First-principles data

NaCuNiF6 (R3)
functional: DFT (r2SCAN)
largest atomic moment: 1.42 μB
magnetisation: 0.00 T
lead of parallel spins over the best other order: -240.9 meV per magnetic atom

K₂CuFeF₆ (I4/mmm, #139)
functional: r²SCAN+U
remark: the magnetic order is undecided
largest atomic moment: 3.36 μB
magnetisation: 0.00 T

CaV4O5 (I4/m)
functional: DFT (r2SCAN)
largest atomic moment: 2.10 μB
magnetisation: 0.00 T
lead of parallel spins over the best other order: -304 meV per magnetic atom

UFeGa (P-62m, #189)
functional: DFT (r2SCAN)
largest atomic moment: 2.19 μB
magnetisation: 0.12 T
size of the spin polarisation at Fermi level: 50 %

Y₂Co₃Ge₅ (Ibam, #72)
functional: DFT (r2SCAN)
largest atomic moment: 0.93 μB
magnetisation: 0.06 T
size of the spin polarisation at Fermi level: 10 %
lead of parallel spins over the best other order: 7 meV per magnetic atom

Ca2Y3Si3 (P63/mcm)
functional: DFT (r2SCAN)
largest atomic moment: 0.08 μB
magnetisation: 0.05 T
size of the spin polarisation at Fermi level: 24 %
lead of parallel spins over the best other order: 33 meV per magnetic atom

langbeinite-type K₂Mn₂(SO₄)₃
functional: r²SCAN+U+rVV10
largest atomic moment: 4.30 μB
magnetisation: 0.00 T
lead of parallel spins over the best other order: -3 meV per magnetic atom

Li₂Fe₂(PO₄)(P₂O₇) (Cm, #8)
functional: PBE+U
largest atomic moment: 3.90 μB
magnetisation: 0.00 T
lead of parallel spins over the best other order: -9 meV per magnetic atom

Hf₂FeBe₃ (P6₃/mmc, #194)
functional: DFT (r2SCAN)
largest atomic moment: 2.04 μB
magnetisation: 0.00 T
size of the spin polarisation at Fermi level: 0.0 %
lead of parallel spins over the best other order: -1 meV per magnetic atom

NaRa₂OsO₆ (R-3m, #166)
functional: DFT (r2SCAN)
largest atomic moment: 0.47 μB
magnetisation: 0.08 T
size of the spin polarisation at Fermi level: 100 %
lead of parallel spins over the best other order: 21 meV per magnetic atom

NbMnNi₂Sb₂ (P-4m2, #115)
functional: DFT (r2SCAN)
largest atomic moment: 4.12 μB
magnetisation: 0.59 T
size of the spin polarisation at Fermi level: 1 %
lead of parallel spins over the best other order: 30 meV per magnetic atom

Li2BeIrO4 (P4/nmm)
functional: DFT (r2SCAN)
largest atomic moment: 1.13 μB
magnetisation: 0.00 T
lead of parallel spins over the best other order: -47 meV per magnetic atom

Na₃CuFeO₄ (C222₁, #20)
functional: DFT (r2SCAN)
largest atomic moment: 3.53 μB
magnetisation: 0.41 T
lead of parallel spins over the best other order: 42 meV per magnetic atom

BaV(BO₃)₂ (R-3, #148)
functional: r²SCAN+U
largest atomic moment: 0.84 μB
magnetisation: 0.10 T
lead of parallel spins over the best other order: 0.0 meV per magnetic atom

Fe4OS3 (P4mm)
functional: r²SCAN+rVV10
largest atomic moment: 2.88 μB
magnetisation: 0.00 T
lead of parallel spins over the best other order: -242 meV per magnetic atom

CuMnVO₄ (Cmcm, #63)
functional: r²SCAN+U
largest atomic moment: 4.22 μB
magnetisation: 0.00 T
lead of parallel spins over the best other order: -7 meV per magnetic atom

LuScFe₃Co (P2₁3, #198)
functional: DFT (r2SCAN)
largest atomic moment: 2.60 μB
magnetisation: 0.88 T
size of the spin polarisation at Fermi level: 21 %
lead of parallel spins over the best other order: 233 meV per magnetic atom

Na2NiInF7 (Imma)
functional: DFT (r2SCAN)
largest atomic moment: 1.70 μB
magnetisation: 0.00 T
lead of parallel spins over the best other order: -23 meV per magnetic atom
measured: saturation moment per atom 0.00245 μB (spontaneous moment, extrapolated to 0 K, magnetisation)

Cs₃Cu₂O₅ (C2/m, #12)
functional: DFT (r2SCAN)
remark: the magnetic order is undecided
largest atomic moment: 0.44 μB
magnetisation: 0.00 T
lead of parallel spins over the best other order: -0.1 meV per magnetic atom

CsFeO2 (R-3c)
functional: r²SCAN+U
largest atomic moment: 3.66 μB
magnetisation: 0.00 T
lead of parallel spins over the best other order: -349 meV per magnetic atom
measured: CsFeO2 (Pbca): ordered moment 3.9 μB (for Fe, neutron powder diffraction)

BaYFe₄O₇ (F-43m, #216)
functional: DFT (r2SCAN)
largest atomic moment: 3.37 μB
magnetisation: 0.00 T
size of the spin polarisation at Fermi level: 0.0 %
lead of parallel spins over the best other order: -36 meV per magnetic atom

MgMnGe (P4/nmm, #129)
functional: DFT (r2SCAN)
largest atomic moment: 3.58 μB
magnetisation: 0.00 T
size of the spin polarisation at Fermi level: 0.0 %
lead of parallel spins over the best other order: -150 meV per magnetic atom
measured: ordered moment 2.9 μB (powder, for Mn, 2 K, neutron diffraction)

Ni₆CoO₇ (R3m, #160)
functional: r²SCAN+U
largest atomic moment: 2.30 μB
magnetisation: 0.00 T
lead of parallel spins over the best other order: -91 meV per magnetic atom

MnP₂O₆ (manganese(II) metaphosphate) (C2, #5)
functional: DFT-PBE
largest atomic moment: 3.95 μB
magnetisation: 0.00 T
lead of parallel spins over the best other order: -6 meV per magnetic atom

Li₃FeSiO₅ (C2, #5)
functional: r²SCAN+U
largest atomic moment: 3.85 μB
magnetisation: 0.00 T
lead of parallel spins over the best other order: -165 meV per magnetic atom

Li₅Mn₄O₁₀ (P1, #1)
functional: r²SCAN+U
largest atomic moment: 3.22 μB
lead of parallel spins over the best other order: -6 meV per magnetic atom

Y₆FeBi₂ (P-62m, #189)
functional: r²SCAN+rVV10
largest atomic moment: 2.76 μB
magnetisation: 0.01 T
size of the spin polarisation at Fermi level: 32 %
lead of parallel spins over the best other order: 7 meV per magnetic atom

EuPdGaSn (Cmc2₁, #36)
functional: DFT (r2SCAN)
largest atomic moment: 6.80 μB
magnetisation: 0.92 T
size of the spin polarisation at Fermi level: 40 %
lead of parallel spins over the best other order: 3 meV per magnetic atom

CsFe₂O₄ (I-4, #82)
functional: DFT (r2SCAN)
largest atomic moment: 3.45 μB
magnetisation: 0.09 T
size of the spin polarisation at Fermi level: 100 %
lead of parallel spins over the best other order: -291 meV per magnetic atom

Th₂Co₁₅Zn₂ (R-3m, #166)
functional: DFT (r2SCAN)
largest atomic moment: 1.82 μB
magnetisation: 1.05 T
size of the spin polarisation at Fermi level: 53 %
lead of parallel spins over the best other order: 145 meV per magnetic atom

GdCo₂Cu₃ (P6/mmm, #191)
functional: DFT (r2SCAN)
largest atomic moment: 7.20 μB
magnetisation: 0.65 T
size of the spin polarisation at Fermi level: 58 %
lead of parallel spins over the best other order: -53 meV per magnetic atom
measured: GdCo2Cu3 (phase not stated): saturation moment per atom 0.733 μB (4.2 K)

cubic perovskite LiEuH₃
functional: DFT (r2SCAN)
largest atomic moment: 6.76 μB
magnetisation: 1.58 T
size of the spin polarisation at Fermi level: 100 %
lead of parallel spins over the best other order: 26.1 meV per magnetic atom